Calculated properties

cubic perovskite KSnI3 (space group Pm-3m), at 2 GPa by DFT (LDA) => atomic volume 41.1 Å³/atom
W4MoC5 (space group Cm) by DFT (PBEsol) => atomic volume 10.3 Å³/atom
TaWRe (space group Amm2) by DFT (r2SCAN) => atomic volume 16.1 Å³/atom
HfSn₂GeO₈ (space group Pmmm), -1.6% biaxial strain in the (100) plane by DFT (PBEsol) => atomic volume 11.4 Å³/atom
Al6Sb5As (space group Pm) by DFT (PBEsol) => atomic volume 28.2 Å³/atom
Mn5Si3 (space group P63/mcm), +1% uniaxial strain along [11-20] by DFT (LDA) => atomic volume 10.6 Å³/atom; vs expt.: unstrained Mn5Si3 (P63/mcm): volume = 12.38 Å³/atom (diffraction)
rhodochrosite (manganese(II) carbonate) by PET-OMat-S (machine-learned potential) => atomic volume 10.8 Å³/atom; vs expt.: volume = 10.29 Å³/atom (295 K, diffraction)
Ni₃Cu₃Ge₂ (space group R3m), at 3 GPa by PET-OMat-S (machine-learned potential) => atomic volume 11.8 Å³/atom
TiWVN₃ (space group Imm2) by PET-OMat-S (machine-learned potential) => atomic volume 9.6 Å³/atom
Mn₃Cu₃ZnAl₅ (space group P4mm), +0.8% uniaxial strain along [100] by PET-OMat-S (machine-learned potential) => atomic volume 13.2 Å³/atom
Ca₂TiVO₆ (space group P4/mmm) by DFT (PBEsol) (remark: doubtful) => atomic volume 11.0 Å³/atom
ordered WVS₂.₅Te₁.₅ (space group Cm), +1.2% biaxial strain in the (100) plane by r2SCAN+D3(BJ) => atomic volume 20.6 Å³/atom
Sc5Ga2N7 (space group R-3m) by DFT (PBE) => atomic volume 11.0 Å³/atom
ordered Ge₀.₆₂₅Si₀.₃₇₅ (space group Cm), +3% biaxial strain in the (001) plane by DFT (r2SCAN) => atomic volume 22.6 Å³/atom
ZrMoN₂ (space group P-6m2), -1% biaxial strain in the (0001) plane by PET-OMAD-S (machine-learned potential) => atomic volume 10.6 Å³/atom
CdI2-type ferrous iodide, -1.5% biaxial strain in the (0001) plane by rev-vdW-DF2 => atomic volume 29.4 Å³/atom
W₃HfSi₅ (space group Cm) by optB88-vdW => atomic volume 15.2 Å³/atom
4H-SiC (space group P63mc), -0.8% biaxial strain in the (0001) plane by revPBE => atomic volume 10.5 Å³/atom; vs expt.: unstrained SiC (R3m): volume = 10.33 Å³/atom (diffraction)
CoCuO4 (space group Amm2) by rev-vdW-DF2 => atomic volume 9.1 Å³/atom
ordered Zr₁.₅Ti₁.₅C₂ (space group P3m1) by DFT (PBEsol) => atomic volume 13.7 Å³/atom
FeSi-type cobalt monogermanide by DFT (PBEsol) => atomic volume 12.0 Å³/atom
ordered TiVSi₁.₅Ge₀.₅ (space group Pm), -2.4% uniaxial strain along [100] by MACE-MPA-0 (machine-learned potential) => atomic volume 14.0 Å³/atom
Hf₆AlC₇ (space group R-3m) by DFT (PBE) => atomic volume 12.2 Å³/atom
cubic rhenium trioxide, started as Pm-3m by DFT (PBEsol) => atomic volume 13.1 Å³/atom; vs expt.: volume = 13.02 Å³/atom (diffraction)
NbWS₂Se₂ (space group P3m1) by GFN1-xTB (tight binding) => atomic volume 17.6 Å³/atom
RhAgCu₄ (space group Cm) by DFT (PBEsol) => atomic volume 12.7 Å³/atom
ordered In₀.₅Sc₀.₅N (space group P3m1) by DFT (PBE) => atomic volume 15.2 Å³/atom
Pr₃InN (space group Pm-3m), +1.6% biaxial strain in the (001) plane by DFT (PBEsol) => atomic volume 23.4 Å³/atom; vs expt.: unstrained Pr3InN (Pm-3m): volume = 25.14 Å³/atom (diffraction)
NaCl-type zinc telluride by DFT (r2SCAN) => atomic volume 23.4 Å³/atom; vs expt.: ZnTe (F-43m): volume = 28.22 Å³/atom (diffraction)
MoReS₂Te₂ (space group Imm2), -1.2% biaxial strain in the (001) plane by DFT (r2SCAN) => atomic volume 21.9 Å³/atom
AgCu₂Sn (space group R-3m) by DFT (r2SCAN) => atomic volume 15.8 Å³/atom
Pd3CoSe2Te2 (space group P3m1), +2.4% biaxial strain in the (0001) plane by DFT (PBE) => atomic volume 19.8 Å³/atom